First-principles data

* Hf2PtS6 [P-3m1], -2% uniaxial strain along [11-20]: HSE06+D3 mean transverse strain 0.466 %
* tetragonal Hf2NbGa [P4/mmm]: r2SCAN meta-GGA volume 19.1 Å³/atom
* stannite-type CuMn2InSe4 [I-42m], -1.5% biaxial strain in the (001) plane: PBEsol+DMFT largest lasting moment of a d shell in the paramagnet 4.804 μB, largest instantaneous moment of a d shell 4.825 μB
* tetragonal ordered TiRhAs0.5P0.5 [P-4m2]: DFT (PBEsol) bulk modulus 181 GPa
* cubic Cu3TaSe4 [P-43m], fixed Cu3AsSe4 cell: HSE12s computed smallest direct gap 1.852 eV
* triclinic In5SnSb3Te [P1], -2.4% [010] uniaxial strain: PET-OMat-S (machine-learned potential) energy relative to the unstrained cell 2.709 meV/atom, uniaxial stress, positive in tension -0.997 GPa
* tetragonal KCuO [I4/mmm], +1.5% (001) biaxial strain: HSE06 hybrid DFT (remark: without LO-TO splitting) top optical phonon 587 cm-1
* monoclinic BaHBrCl [Pm], +1% (001) biaxial strain: MACE-MPA-0 (machine-learned potential) energy relative to the unstrained cell 0.655 meV/atom, mean in-plane stress, positive in tension 0.368 GPa
* rhombohedral Ti4TaV3C4 [R3m]: DFT (PBEsol) (remark: doubtful: the cell is unstable against strain in DFT) elastic constant C11 259.6 GPa, elastic constant C12 161.9 GPa, elastic constant C13 119.1 GPa, elastic constant C33 338.4 GPa, elastic constant C44 41.09 GPa
* orthorhombic Hf2WPd [Cmmm]: r2SCAN meta-GGA density of states within about 0.4 eV of the Fermi level 0.659 states/eV per atom, highest zone-centre vibration of the computed cell 169.0 cm⁻¹
* Lu2SbTe [P4/mmm]: OFR2 density of states within about 0.2 eV of the Fermi level 0.354 states/eV per atom, mean Fermi velocity 7.506 10⁵ m/s
* 3R-MoS2 [R3m], pressure: 4 GPa: PET-MAD-S 1.6+D3(BJ) (machine-learned potential) (remark: without LO-TO splitting) top optical phonon 447 cm-1; vs lab value: MoS2 (P63/mmc) at ambient pressure: highest zone-centre phonon 470 cm⁻¹ (300 K, infrared reflectivity)
* full-Heusler MgPd2Sb: PET-OMAD-S (machine-learned potential) bulk modulus 115 GPa
* rhombohedral La6BiAsO12 [R-3]: DD-RSH-CAM computed band gap 4.09 eV
* rhombohedral Hf2Cr3Mn [R-3m]: AM05 (remark: without LO-TO splitting) top optical phonon 363 cm-1
* monoclinic PtAu2 [C2/m], +2.4% [100] uniaxial strain: DFT (PBEsol) density of states within about 0.2 eV of the Fermi level 0.485 states/eV per atom, uniaxial stress, positive in tension 1.786 GPa
* Cs2SrCaBr6 [Fm-3m]: DD-RSH-CAM computed smallest direct gap 7.115 eV
* hexagonal Ru5Ni [P-6m2], [1-100] axis strained by +3.6%, remaining dimensions unchanged: DFT (PBEsol) (remark: without LO-TO splitting) top optical phonon 262 cm-1
* HfTi3Ir4 [Imm2]: r2SCAN meta-GGA density 14.61 g/cm³, mean distance to the nearest neighbour 2.671 Å, lattice constant a 5.920 Å, lattice constant b 6.939 Å, lattice constant c 6.038 Å, mean distance from Ti to its 14 nearest neighbours 2.917 Å
* orthorhombic K2Li2ZrTe4 [C222]: DFT-LDA energy of formation -1.01 eV/atom
* Ca2AuPd [Fm-3m]: HSEsol lowest optical phonon at the zone centre (negative if imaginary) 51.01 cm⁻¹
* ZrTe [P-6m2], -1.5% uniaxial strain along [11-20]: CHGNet 0.3.0 (machine-learned potential) (remark: doubtful: it relaxed to a cell whose proportions differ from the given one's by over 8%; without LO-TO splitting) top optical phonon 153 cm-1
* La4PAsBiSb [P2/m]: SOGGA volume 30.4 Å³/atom
* Ta3RuN4 [P-3m1]: PET-MAD-S 1.6 (machine-learned potential) (remark: without LO-TO splitting) top optical phonon 673 cm-1